Computed values

Experiment gives SnO2 (P42/mnm) a volume of 11.92 Å³/atom (diffraction). Within DFT-PBEsol, stannic oxide (space group Ibam) is found to have a volume of 17.1 Å3/atom.

Within DFT (r2SCAN), Sn2Pb3Si3 (space group Cmm2) (-1% biaxial strain in the (001) plane) is found to have a frequency of the lowest Γ-point optical mode (negative values denote imaginary frequencies) of 12.62 1/cm.

Within r2SCAN-L, AlBNP (space group Pmm2) (biaxially strained by -3% in the (010) plane) is found to have a near-Fermi-level density of states (DOS, window half-width ≈ 0.2 eV) of 0.154 states/eV per atom, an avg. Fermi velocity v_F of 8.822 10⁵ m/s and a mean biaxial stress (tension positive) of -6.846 GPa.

strontium indate (space group P21/m) was studied in r2SCAN+D3(BJ), where its mean electronic dielectric constant ε_∞ equals 3.789 and its long-wavelength refractive index n_∞ averaged over polarisation directions equals 1.947.

Pt5Zn (space group P4/mmm) was studied in DFT-PBEsol (remark: without LO-TO splitting), where its highest optical phonon frequency at Γ equals 215 1/cm.

Within DFT (r2SCAN), TiAlSb (space group P4/nmm) (constrained to the TiGaSb lattice) is found to have a near-Fermi-level density of states (DOS, window half-width ≈ 0.2 eV) of 0.764 states/eV per atom, a free-carrier plasma energy averaged over all directions of 4.403 eV, a Drude plasma frequency for light polarized in the basal plane of 4.892 eV, an unscreened plasma frequency along c of 3.208 eV, a direction-averaged resistivity scaling figure of merit (ρ_0λ) of 11.55 10⁻¹⁶ Ω m² and a ρ_0λ within the basal plane of 9.830 10⁻¹⁶ Ω m².

Al3NAs2 (space group I-4m2) (under an applied pressure of 12 GPa) was studied in PET-OMat-S+D3(BJ) (machine-learned potential), where its isotropic average of the lattice thermal conductivity tensor at room temperature equals 15.04 W/(m K), its in-plane (⊥ c) lattice thermal conductivity at room temperature equals 19.03 W/(m K) and its isotopically pure lattice thermal conductivity κ_pure at room temperature, averaged over x, y and z equals 15.05 W/(m K).

Ca4AsS2Cl (space group I4/mmm) was studied in r2SCAN+D3(BJ), where its mean electronic dielectric constant ε_∞ equals 5.233 and its long-wavelength refractive index n_∞ averaged over polarisation directions equals 2.288.

Within rSCAN, FeGaSi (space group F-43m) (constrained to the FeGaGe lattice) is found to have a spin polarization P close to the Fermi level of -25.60 % and a maximum local spin moment of 1.872 μB.

AuSb (space group Cmcm) was studied in WC (remark: doubtful: it relaxed to a cell whose proportions differ from the given one's by over 8%), where its calculated bandgap energy equals 0.00 eV.

Within MACE-MPA-0 (machine-learned potential), Ca5TeSe4 (space group Immm) is found to have a formation energy of -1.95 eV atom⁻¹.

Within PET-OMAD-S (machine-learned potential), yttrium sesquiselenide (space group C2/m) is found to have a bulk modulus B_0 of 38 GPa.